DFT results

Compound	Space group	Case	Method	Remark	Result	expt.
GeSnO4	Cmmm	-1.5% uniaxial strain along [010]	HSE06@PBE	-	computed electronic band gap 2.84 eV	-
GeCr2SiSe6	R3	-	HSE06 hybrid DFT	-	computed electronic band gap 1.48 eV	-
lithium scandate	Pnma	-	r2SCAN meta-GGA	-	mean atomic volume 11.7 A^3/atom	-
PbBi2SnO6	R3	-	RPBE	doubtful: it includes the strain energy of another functional's geometry	ΔHf -1.11 eV per atom	-
Zr3Mn3Sn2	P-6m2	lattice parameters set to Ti3Mn3Sn2 values	AM05	-	mean density of states in a window of roughly ±0.2 eV centred on EF 1.080 states/eV per atom; spin polarisation of the electronic states near the Fermi level -0.54 %; maximum local spin moment 2.077 μB	-
ZrTa5CN5	P3m1	-	DFT-LDA	-	mean density of states in a window of roughly ±0.4 eV centred on EF 0.260 states/eV per atom	-
CdZn2Te3	P3m1	+1% [1-100] uniaxial strain	GGA-PBE	-	me* 0.07 m_0	-
Cu5NiSn2	Amm2	-	GGA-PBEsol	-	ΔHf -0.06 eV per atom	-
A-type lanthana	-	-	GGA-PBEsol	-	lowest optical-branch frequency at the BZ center (negative for an imaginary mode) 104.0 cm^-1; average high-frequency dielectric constant 4.868; n∞ (orientational average) 2.206; linear birefringence (e-ray index minus o-ray index) -0.020	electronic permittivity 4 (from refractive index squared), refractive index 2.03 (at 589 nm, only one index listed)
TaVO5	Cm	+1.5% [100] uniaxial strain	PET-OMAD-S (machine-learned potential)	-	ΔE vs. the undeformed cell 1.616 meV atom⁻¹; axial stress under uniaxial loading (tensile positive) 2.720 GPa	-
MgCu5O6	Cm	-	MACE-MPA-0 (machine-learned potential)	-	lowest optical-branch frequency at the BZ center (negative for an imaginary mode) 61.73 cm^-1	-
ZnMgO2	P4/nmm	-	GGA-PBE	doubtful	lattice constant c 13.88 Å	-
InAl3P4	R3m	+0.75% (10-10) biaxial strain	GGA-PBE	-	mean atomic volume 22.4 A^3/atom	-
GeSn3O8	Pmmm	-	r2SCAN meta-GGA	doubtful: it includes the strain energy of another functional's geometry	ΔHf -1.51 eV per atom	-
MnCoF4	Cmm2	+1.6% uniaxial strain along [010]	revPBE	-	net magnetization 0.00 μB per atom	-
Hf2Zr2N3	R3m	-	GGA-PBEsol	-	ΔHf -1.70 eV per atom	-
Sr3Ru2S7	C2/m	at 1 GPa	GGA-PBEsol	doubtful	mean density of states in a window of roughly ±0.4 eV centred on EF 0.504 states/eV per atom	-
TiSiO4	F-43m	-	GGA-PBEsol	-	lowest optical-branch frequency at the BZ center (negative for an imaginary mode) 20.81 cm^-1	-
KLaTi2O6	P4/mmm	+2.4% (001) biaxial strain	HSE06 hybrid DFT	-	computed electronic band gap 3.17 eV	-
Cr3MnSi4	R3	+0.8% (0001) biaxial strain	GGA-PBE	-	mean density of states in a window of roughly ±0.2 eV centred on EF 0.851 states/eV per atom; spin polarisation of the electronic states near the Fermi level 9.04 %	-
Sn2Pb3Si3	P3m1	-	r2SCAN meta-GGA	-	mass density 6.806 g cm⁻³; average nearest-neighbor distance ⟨dNN⟩ 2.746 Å; a-axis lattice constant 3.766 Å; lattice constant c 18.74 Å; ⟨d⟩ from the Pb site to its 4 NNs 3.332 Å	-
InSc2AlO6	R3	+0.5% (0001) biaxial strain	HSE06 hybrid DFT	-	computed electronic band gap 5.43 eV	-
Na4Br3Cl	Pm-3m	-	SCAN	-	directional harmonic mean hole mass ⟨1/mh*⟩⁻¹ 1.065 m_0	-
CuMnO3	R-3	-	PBE+U	-	a-axis lattice constant 5.029 Å; lattice constant c 13.78 Å	-
BaCaNb2O6	P4/mmm	+1.5% [100] uniaxial strain	GGA-PBEsol	-	lattice constant c 8.020 Å; mass density 5.794 g cm⁻³; average nearest-neighbor distance ⟨dNN⟩ 2.168 Å; shortest Ca nearest-neighbour distance 2.774 Å; largest Ca–ligand distance in the first coordination shell 2.865 Å; mean transverse normal strain -0.368 %	-
BaSrF4	Pmn21	sheared by +2.4% between the [010] and [100] axes	GGA-PBE	-	average nearest-neighbor distance ⟨dNN⟩ 2.520 Å; shortest Sr nearest-neighbour distance 2.455 Å; largest Sr–ligand distance in the first coordination shell 2.703 Å	-
In3AlO6	R3	-0.75% [1-100] uniaxial strain	GGA-PBEsol	-	ΔE vs. the undeformed cell 0.498 meV atom⁻¹; axial stress under uniaxial loading (tensile positive) -1.688 GPa	-
GeSi5	P3m1	-	GFN1-xTB (tight binding)	-	G_Hill 44.44 GPa; VRH Young's modulus 113.2 GPa; elastic tensor component C11 149.3 GPa; elastic tensor component C12 53.87 GPa; elastic tensor component C13 46.15 GPa; elastic tensor component C33 156.7 GPa	-
TlKAs2F12	P-1	-	GGA-PBEsol	-	computed Eg^dir 5.073 eV	-
ZrHfO4	P-4m2	+1% biaxial strain in the (001) plane	GGA-PBE	-	mean atomic volume 11.6 A^3/atom	-
Pd2As	Cmc21	-1.5% (001) biaxial strain	r2SCAN meta-GGA	-	mean atomic volume 15.5 A^3/atom	unstrained Pd2As (Cmc21): volume 14.98 Å³/atom (diffraction)
Ru2GeSi	P21	-	SevenNet-l3i5 (machine-learned potential)	without LO-TO splitting	highest optical phonon frequency at Γ 408 cm^-1	-